DFT (r2SCAN) run on ZrCo3B2 (zirconium cobalt boride) in P6/mmm, (20-21) slab finished: WF = 4.35 eV
hybrid DFT (HSE06) run on NaScP2O7 in P21/c finished: calculated smallest direct band-gap energy Eg,dir = 7.20 eV
r²SCAN+rVV10 run on GaAl4Sb5 in Imm2 finished: Wulff shape flatness = 1.04
hybrid DFT (HSE06) run on Zn3TeSe2 in Cc finished: calculated bandgap = 2.27 eV
DFT-PBEsol run on TiNb2B4 (titanium niobium boride) in Immm, (114) slab finished: WF = 3.84 eV
r²SCAN, against HSE06's band edges run on gamma-orthorhombic B, Mg_B finished: donor level below the CBM = 0.56 eV, distance of the deepest charge transition level from the closer band edge = 0.84 eV
DFT (r2SCAN) run on 1T-PdSe2 finished: compression modulus = 49 GPa
an optimally tuned hybrid (PBE-based) run on BaCa2O3 (barium calcium oxide) in P-3m1 finished: tuned fraction of short-range exact exchange = 28.0 %, Wannier spread Ω of the orbital used for tuning = 1.18 Å²
r²SCAN+rVV10 run on YbAu3 in Pmmn finished: E_f = -0.68 eV per atom
DFT (r2SCAN) run on intermetallic Fe7Ga3 in C2/m finished: compression modulus = 152 GPa
hybrid DFT (HSE06) run on Pb3SnO5 (lead tin oxide) in P21 finished: calculated smallest direct band-gap energy Eg,dir = 3.48 eV
DFT (r2SCAN) run on V2Sb (vanadium antimonide) in Pmmn finished: calculated bandgap = 0.00 eV
the study of adsorption in HSE06 (starting from r²SCAN's structures) run on CaZn2In in Pmma, (001) surface finished: hybrid-DFT (HSE06) adsorption energy for *H = -0.213 eV, adsorption energy E_ads of CO calculated with the HSE06 hybrid functional = -0.35 eV, HSE06-calculated ΔE_H* − ΔE_CO* = 0.14 eV
r²SCAN+rVV10 run on CsHg5Cl11 (cesium mercury chloride) in C2/m finished: E_f = -1.05 eV per atom
an optimally tuned hybrid with spin-orbit coupling run on Ga2GeTe in I-42d finished: calculated bandgap = 0.89 eV
r²SCAN+rVV10 run on Ba3Ho4O9 (barium holmium oxide) in R32 finished: average volume per atom = 16.6 Å³ per atom [experiment: Ba3Ho4O9 (R3): volume 16.86 Å³/atom (diffraction)]
DFT (r2SCAN) run on YRu2Si (yttrium ruthenium silicide) in Cmcm finished: average volume per atom = 17.8 Å³ per atom
DFT (r2SCAN) run on CdZn2S3 (cadmium zinc sulfide) in Cc finished: average volume per atom = 21.3 Å³ per atom
DFT (r2SCAN) run on SrCaBe4N4 (strontium calcium beryllium nitride) in P-3m1 finished: compression modulus = 153 GPa
hybrid DFT (HSE06) run on K2ZrTe3 (potassium zirconium telluride) in P21/c finished: calculated bandgap = 0.78 eV
DFT (r2SCAN) run on Ni3V2O8 (nickel vanadium oxide) in Cmce (remark: the magnetic order is undecided) finished: highest magnetic moment on any atom = 1.61 μ_B, net magnetization = 0.17 T, energy gain of the FM state over the most stable alternative spin configuration = -2 meV per magnetic atom [experiment: ordered moment 2.28 μB (single crystal, for Ni, 0.1 K, single-crystal neutron diffraction)]
DFT (r2SCAN) run on V3C in Cmcm, no spin finished: average volume per atom = 11.3 Å³ per atom
DFT (r2SCAN) run on B20 GaPt, (201) slab finished: E_surf = 1.34 J m⁻²
r²SCAN+rVV10 run on intermetallic YCd3 in Cmcm finished: compression modulus = 67 GPa